DFT results

Compound, Symmetry, Case, Theory, Remark, Result, experimental value
orthorhombic platinum nickel silicide PtNiSi₂, "Pmc2₁, #26", uniaxial strain ε = -1.2% along [010], DFT-PBEsol, -, "average DOS within approximately ±0.2 eV of the Fermi level 0.227 states/eV per atom; strain energy per atom 1.078 meV atom⁻¹; σ (uniaxial, tension positive) -2.274 GPa", -
orthorhombic CoAg₂Cu intermetallic, "Pmm2, #25", under 6 GPa, DFT-PBE, -, calculated energy gap 0.00 eV, -
TaNb2HfC3, R3m, -, r²SCAN+SOC, -, average DOS within approximately ±0.2 eV of the Fermi level 0.471 states/eV per atom, -
tetragonal magnesium manganese oxide MgMnO₃, "I4/mcm, #140", -, DFT-PBE, doubtful, harmonic average of the effective mass of holes over crystal directions 2.466 mₑ, -
orthorhombic lanthanum scandium sulfide LaScS₃, "Pnma, #62", -0.75% biaxial strain parallel to (010), DFT-PBEsol, -, calculated energy gap 1.63 eV, -
orthorhombic HfVSiGe, "Pmm2, #25", -, BLYP, -, E_f -0.06 eV atom⁻¹, -
NiAs-type IrSn, -, -, RPBE, -, cell volume per atom 20.2 Å3/atom, volume 19.05 Å³/atom (diffraction)
half-Heusler MgCuSb, "F4̄3m, #216", +1.5% biaxial strain parallel to (001), DFT-PBEsol, -, cell volume per atom 19.9 Å3/atom, unstrained MgCuSb (F-43m): volume 19.55 Å³/atom (diffraction)
MgZn2O3, P3m1, -, DFT-PBE, -, electron band mass 0.22 mₑ, -
trigonal copper aluminum oxide (CuAlO₂), "P3m1, #156", -, SevenNet-0 (machine-learned potential), -, c44 13.39 GPa, -
cubic magnesium cobalt titanium oxide MgCoTi₄O₈, "F4̄3m, #216", -, DFT-PBEsol, -, spin polarisation near the Fermi level -32.42 %, -
orthorhombic magnesium lead sulfide MgPb₂S₃, "Pmn2₁, #31", -, DFT (LDA), -, E_f -0.96 eV atom⁻¹, -
2H-silicon carbide, -, -, DFT-r2SCAN, -, density 3.221 g/cm3; average nearest-neighbor distance 1.883 Å; unit-cell edge length a 3.075 Å; c lattice constant 5.048 Å; minimum distance from Si to any other atom 1.883 Å, "density 3.2 g/cm³ (2H wurtzite, single crystal, X-ray density, X-ray diffraction), a = 3.079, c = 5.053 Å (2H wurtzite, single crystal, X-ray diffraction)"
orthorhombic MnCoPtNi intermetallic, "Pmmm, #47", -, optB88-vdW, doubtful: it includes the strain energy of another functional's geometry, E_f -0.13 eV atom⁻¹, -
Na3As-type lithium phosphide, -, -, PBE+D3, -, cell volume per atom 13.9 Å3/atom, "volume 14.63 Å³/atom (167 K, diffraction)"
hexagonal Ag₃Sn intermetallic, "P6̄m2, #187", -, DFT-r2SCAN, -, average DOS within approximately ±0.2 eV of the Fermi level 0.261 states/eV per atom; mean Fermi speed 12.95 10⁵ m/s, -
monoclinic CoPtGeSi, "Pm, #6", -, DFT-PBEsol, doubtful: it includes the strain energy of another functional's geometry, E_f -0.51 eV atom⁻¹, -
orthorhombic strontium hafnium titanium oxide Sr₂HfTiO₆, "Pmm2, #25", uniaxial strain ε = +1.5% along [100], revPBE, doubtful, harmonic average of the effective mass of holes over crystal directions 1.354 mₑ, -
tetragonal PZT 50/50 (Pb₂ZrTiO₆), "P4mm, #99", uniaxial strain ε = -1% along [110], DFT-PBEsol, -, calculated energy gap 2.27 eV, -
rhombohedral zirconium niobium nitride Zr₃Nb₂N₅, "R3̄m, #166", under 3 GPa, MACE-MPA-0 (machine-learned potential), -, cell volume per atom 11.6 Å3/atom, -
rhombohedral iron(III) bromide (FeBr₃), "R3̄, #148", +1.2% biaxial strain parallel to (0001), HSE03, -, calculated lowest direct band-gap energy E_dir 1.973 eV; maximum local spin moment 4.027 Bohr magnetons, "unstrained FeBr3 (R-3): ordered moment 4.9 μB (single crystal, for Fe, 4.8 K, single-crystal neutron diffraction)"
CrB2, P6/mmm, on the lattice of MoB2, DFT-PBE, -, average DOS within approximately ±0.2 eV of the Fermi level 0.687 states/eV per atom; mean Fermi speed 2.675 10⁵ m/s; spin polarisation near the Fermi level 58.18 %; maximum local spin moment 1.884 Bohr magnetons, "unstrained CrB2 (hexagonal C32 (AlB2-type), P6/mmm): ordered moment 0.5 μB (single crystal, for Cr, neutron scattering)"
orthorhombic Al₃P₂As, "C222, #21", +0.8% biaxial strain parallel to (001), DFT-PBEsol, -, calculated lowest direct band-gap energy E_dir 1.294 eV, -
L21 VFe₂Al, -, -, WC, -, cell volume per atom 11.3 Å3/atom, -